Calculated properties

GeAs2Te4 [#166], +1% uniaxial strain parallel to [11-20] / rev-vdW-DF2 / lattice constant a: 4.130 Å / lattice constant c: 39.41 Å / density: 6.235 g/cm³ / mean distance to the nearest neighbour: 2.902 Å / shortest distance from As to its first shell of neighbours: 2.856 Å / longest distance from As to its first shell of neighbours: 3.022 Å [lab value: unstrained GeAs2Te4 (trigonal, R-3m): a = 4.083, c = 40.38 Å, density 6.26 g/cm³ (X-ray density)]
PbSbSe2I [#12] / HSE06 / lattice constant a: 14.51 Å / lattice constant b: 4.193 Å / lattice constant c: 10.94 Å / density: 6.129 g/cm³ / mean distance to the nearest neighbour: 2.851 Å / β of the conventional cell: 92.66 °
WMoSSe3 [#6], +1.6% uniaxial strain parallel to [010] / r2SCAN+D3(BJ) / lattice constant a: 5.637 Å / lattice constant b: 3.320 Å / lattice constant c: 12.87 Å / density: 7.569 g/cm³ / mean distance to the nearest neighbour: 2.464 Å / shortest distance from Mo to its first shell of neighbours: 2.406 Å
α-Zn3P2 [P42/nmc], -2.4% uniaxial strain along [001] / r2SCAN / lattice constant a: 8.097 Å / lattice constant c: 11.04 Å / density: 4.736 g/cm³ / mean distance to the nearest neighbour: 2.338 Å / shortest distance from P to its first shell of neighbours: 2.310 Å / longest distance from P to its first shell of neighbours: 2.576 Å [lab value: unstrained Zn3P2 (D5_9 type, P42/nmc): a = 8.12, c = 11.47 Å; unstrained Zn3P2 (tetragonal D5_9 type, P42/nmc): density 4.55 g/cm³]
NbOBr2I [#5] / rev-vdW-DF2 / lattice constant a: 13.57 Å / lattice constant b: 3.871 Å / lattice constant c: 11.78 Å / density: 4.770 g/cm³ / mean distance to the nearest neighbour: 2.301 Å / β of the conventional cell: 117.1 °
ramsdellite titanium dioxide, -2.4% uniaxial strain parallel to [001] / HSE06 / lattice constant a: 9.529 Å / lattice constant b: 2.958 Å / lattice constant c: 4.776 Å / density: 3.941 g/cm³ / mean distance to the nearest neighbour: 1.883 Å / shortest distance from Ti to its first shell of neighbours: 1.874 Å [lab value: TiO2 (Pnma): a = 9.459, b = 2.958, c = 4.902 Å (diffraction, on the paper's own axes); unstrained TiO2 (TiO2-R (ramsdellite), Pnma): density 3.87 g/cm³]
Na2AlF6 [P-3m1], at 15 GPa / PBEsol / lattice constant a: 5.041 Å / lattice constant c: 3.795 Å / density: 3.717 g/cm³ / mean distance to the nearest neighbour: 1.885 Å / mean distance from the Na site to its 12 nearest neighbours: 2.445 Å
AlIn3Br12 [#5], +2.4% equibiaxial strain in (100) / HSE06+D3 / lattice constant a: 13.16 Å / lattice constant b: 11.87 Å / lattice constant c: 6.845 Å / density: 4.199 g/cm³ / mean distance to the nearest neighbour: 2.619 Å / shortest distance from In to its first shell of neighbours: 2.688 Å
MnFe2 [#69], +0.8% equibiaxial strain in (001) / PBEsol / lattice constant a: 2.782 Å / lattice constant b: 3.945 Å / lattice constant c: 11.83 Å / density: 8.523 g/cm³ / mean distance to the nearest neighbour: 2.408 Å / shortest distance from Mn to its first shell of neighbours: 2.408 Å
Sr2AuZn [#11], +0.75% equibiaxial strain in (001) / r2SCAN / lattice constant a: 6.343 Å / lattice constant b: 4.555 Å / lattice constant c: 8.965 Å / density: 5.950 g/cm³ / mean distance to the nearest neighbour: 2.989 Å / shortest distance from Zn to its first shell of neighbours: 2.693 Å
SnSeTe [C2/m], +1% biaxial strain in the (100) plane / PBEsol / lattice constant a: 12.91 Å / lattice constant b: 4.100 Å / lattice constant c: 7.156 Å / density: 6.550 g/cm³ / mean distance to the nearest neighbour: 2.856 Å / shortest distance from Te to its first shell of neighbours: 2.967 Å
Pd2Cu13 [#2] / r2SCAN / lattice constant a: 5.720 Å / lattice constant b: 5.769 Å / lattice constant c: 6.292 Å / density: 9.622 g/cm³ / mean distance to the nearest neighbour: 2.514 Å / shortest distance from Cu to its first shell of neighbours: 2.498 Å
CuAg2NbS3Te [#8], ordered, space group Cm, 67% unlike pairs / HSE06 / lattice constant a: 8.473 Å / lattice constant b: 8.900 Å / lattice constant c: 5.741 Å / density: 4.581 g/cm³ / mean distance to the nearest neighbour: 2.403 Å
MoPt3 [Pmmn] / r2SCAN / lattice constant a: 4.568 Å / lattice constant b: 5.481 Å / lattice constant c: 4.855 Å / density: 18.61 g/cm³ / mean distance to the nearest neighbour: 2.730 Å / shortest distance from Pt to another atom: 2.728 Å
Hf2Pt3Cu3 [#47], pressure: 6 GPa / r2SCAN / lattice constant a: 3.928 Å / lattice constant b: 3.970 Å / lattice constant c: 7.589 Å / density: 15.89 g/cm³ / mean distance to the nearest neighbour: 2.724 Å / shortest distance from Pt to its first shell of neighbours: 2.724 Å
CoPt7 [#139], +0.8% equibiaxial strain in (001) / PBEsol / lattice constant a: 3.903 Å / lattice constant c: 15.37 Å / density: 20.20 g/cm³ / mean distance to the nearest neighbour: 2.706 Å / shortest distance from Co to its first shell of neighbours: 2.688 Å / longest distance from Co to its first shell of neighbours: 2.760 Å
Si5Ge4Sn [#44], -1.2% uniaxial strain parallel to [001] / HSE06 / lattice constant a: 3.994 Å / lattice constant b: 3.999 Å / lattice constant c: 27.90 Å / density: 4.096 g/cm³ / mean distance to the nearest neighbour: 2.417 Å / shortest distance from Si to its first shell of neighbours: 2.377 Å
Zr2VN3 [Immm], +1% uniaxial strain along [100] / PBEsol / lattice constant a: 3.159 Å / lattice constant b: 4.460 Å / lattice constant c: 9.296 Å / density: 6.983 g/cm³ / mean distance to the nearest neighbour: 2.184 Å / shortest distance from Zr to its first shell of neighbours: 2.199 Å
Ga2AlBP3Sb [#156], -0.75% equibiaxial strain in (0001) / r2SCAN / lattice constant a: 3.779 Å / lattice constant c: 12.81 Å / density: 4.108 g/cm³ / mean distance to the nearest neighbour: 2.306 Å / shortest distance from Sb to its first shell of neighbours: 2.302 Å / longest distance from Sb to its first shell of neighbours: 2.508 Å
Mg3ZnSeS2Te [#25], ordered, space group Pmm2, 57% unlike pairs / HSE06 / lattice constant a: 4.127 Å / lattice constant b: 4.175 Å / lattice constant c: 11.67 Å / density: 3.378 g/cm³ / mean distance to the nearest neighbour: 2.490 Å
Ti7Te [Fm-3m], at 9 GPa / r2SCAN / lattice constant a: 8.052 Å / density: 5.886 g/cm³ / mean distance to the nearest neighbour: 2.847 Å / shortest distance from Te to its first shell of neighbours: 2.847 Å / longest distance from Te to its first shell of neighbours: 2.847 Å / change in volume: -6.542 %
TiSiC2 [#186], -0.75% uniaxial strain parallel to [11-20] / r2SCAN / lattice constant a: 3.182 Å / lattice constant c: 10.69 Å / density: 3.558 g/cm³ / mean distance to the nearest neighbour: 1.928 Å / shortest distance from Ti to its first shell of neighbours: 1.995 Å / longest distance from Ti to its first shell of neighbours: 2.080 Å
Mn4NiC2As [P-6m2], +1.6% biaxial strain in the (11-20) plane / PBEsol / lattice constant a: 2.914 Å / lattice constant c: 11.72 Å / density: 7.382 g/cm³ / mean distance to the nearest neighbour: 2.093 Å / shortest distance from C to its first shell of neighbours: 1.938 Å / longest distance from C to its first shell of neighbours: 1.997 Å
Fe2Si [P-62m], at 3 GPa / PBEsol / lattice constant a: 6.480 Å / lattice constant c: 2.669 Å / density: 7.173 g/cm³ / mean distance to the nearest neighbour: 2.350 Å / shortest distance from Fe to its first shell of neighbours: 2.305 Å / longest distance from Fe to its first shell of neighbours: 2.669 Å [lab value: Fe2Si (phase not stated) at ambient pressure: density 7 g/cm³]